Crystal	Space group	Case	Functional	Remark	Result	measured
RbAuF6	R-3m	-	ωB97X	-	calculated electronic band gap 9.84 eV	-
Co5Pd2	Immm	spins ferromagnetic	LDA	-	total magnetic moment per atom 1.26 Bohr magnetons per atom	-
Pd$_{6}$NiAu	No. 123	nonmagnetic calculation	PBEsol	-	cell volume per atom 14.4 A^3/atom	-
GdCuO$_{3}$	No. 167	-	SevenNet-0 (machine-learned potential)	-	cell volume per atom 11.2 A^3/atom	-
ordered Zr$_{0.5}$Ti$_{0.5}$O$_{2}$	No. 113	under uniaxial strain of +2% in the [001] direction	PET-OMat-S (machine-learned potential)	-	strain-induced change in total energy 4.920 meV atom⁻¹; axial stress under uniaxial loading (tensile positive) 6.610 GPa	-
otavite (CdCO$_{3}$)	-	-	vdW-DF2	-	hole effective mass (harmonic mean over directions) 1.899 m_0	-
C$_{18}$H$_{10}$S$_{2}$	No. 14	-	HSE06+D3(BJ)	-	cell volume per atom 10.3 A^3/atom	volume = 10.55 Å³/atom (120 K, diffraction)
C6Cl3F3	C2/c	-	r²SCAN0	-	calculated lowest direct bandgap 5.894 eV	-
MgAu$_{2}$SnS$_{4}$	No. 111	-	r2SCAN	-	D$_{calc}$ 5.905 g/cm³; mean NN distance 2.457 Å; lattice parameter a 5.716 Å; c 5.725 Å; average nearest-neighbor distance at the 4-coordinate Au site 2.502 Å	-
ScSbSe$_{3}$	-	sheet, isotropic in-plane strain of -0.8%	PBEsol	doubtful	E$_{vac}$ − E$_{CBM}$ 5.03 eV	-
V$_{4}$WRu	No. 123	-	AM05	doubtful: it includes the strain energy of another functional's geometry	ΔH$_{f}$ -0.21 eV/atom	-
H$_{4}$NI phase III	-	-	LDA	-	modulus of rigidity (Hill average) 9.05 GPa; E$_{Hill}$ 22.54 GPa; elastic constant C$_{11}$ 28.40 GPa; elastic constant C$_{12}$ 15.75 GPa; elastic constant C$_{13}$ 6.03 GPa	-
ordered GeTe$_{0.75}$Se$_{0.25}$	No. 221	-	PBEsol	without LO-TO splitting	top zone-centre optical mode 102 cm^-1	-
InSeCl	No. 59	-	r²SCAN+D3(BJ)	-	optical transition energy (median) 5.588 eV	-
HgSnS	No. 63	at 1 gigapascals	rev-vdW-DF2	-	cell volume per atom 25.7 A^3/atom	-
rock-salt NpSb	-	-	r2SCAN	doubtful	elastic constant C$_{11}$ 156.2 GPa; elastic constant C$_{12}$ 54.71 GPa; elastic constant C$_{44}$ -1.20 GPa	-
TiFe2Si	Fm-3m	on the lattice of TiFe2Ge	PBEsol	-	bulk elastic modulus 205 GPa	-
Mg$_{2}$ZnSnSe$_{4}$	No. 25	-	PBEsol	without LO-TO splitting	top zone-centre optical mode 248 cm^-1	-
C$_{6}$H$_{10}$Cl$_{4}$N$_{4}$Sn	No. 2	at 1.5 gigapascals	rVV10	-	calculated electronic band gap 1.52 eV	-
CdSiCl$_{6}$	No. 148	-	SevenNet-0+D3(BJ) (machine-learned potential)	-	frequency of the lowest Γ-point optical mode (negative values denote imaginary frequencies) 38.15 cm^-1	-
FeIr$_{2}$	No. 12	↑↑↓	TM	-	total magnetic moment per atom 0.26 Bohr magnetons per atom	-
cubic Mn3Ga	Fm-3m	+1% biaxial strain in the (111) plane	MACE-MPA-0 (machine-learned potential)	-	strain-induced change in total energy 2.525 meV atom⁻¹; mean in-plane stress σ$_{∥}$ (positive = tensile) 3.206 GPa	-
GeBiSbTe4	-	sheet	HSE06	-	calculated electronic band gap 0.65 eV	-
CaIn$_{2}$Sb	No. 123	-	LDA	doubtful	mean carrier speed at the Fermi energy 7.634 10⁵ m/s	-
ordered Cs$_{0.75}$Na$_{0.25}$Te	No. 71	under uniaxial strain of +1.6% in the [001] direction	HSE06	-	d$_{max}$ from Cs to its first coordination shell 4.392 Å; average Poisson strain -0.519 %	-
ordered PbZr$_{0.5}$Ti$_{0.5}$O$_{3}$	No. 25	ε$_{biax}$ = +1.5% in the (001) plane	PBE0	-	calculated lowest direct bandgap 4.344 eV	-
ordered ScRu$_{2}$Ga$_{0.5}$In$_{0.5}$	No. 123	-	PBEsol	-	ΔH$_{f}$ -0.32 eV/atom	-
AuBi$_{2}$S$_{3}$F	No. 11	cell parameters taken from AgBi$_{2}$S$_{3}$F	PBEsol	-	mean NN distance 2.616 Å; average nearest-neighbor distance at the 8-coordinate Au site 2.782 Å	-
CoAl3	P63/mmc	-	PBEsol	-	cell volume per atom 13.8 A^3/atom	-
Zr$_{3}$ReAl$_{3}$Si$_{2}$	No. 189	-	PBEsol	-	bulk elastic modulus 142 GPa	-
ordered Zn$_{0.5}$Hg$_{0.5}$Te	No. 11	-	B3LYP	-	calculated electronic band gap 1.25 eV	-
Co3Fe2Pt	P3m1	-	OFR2	doubtful: it includes the strain energy of another functional's geometry	ΔH$_{f}$ 0.06 eV/atom	-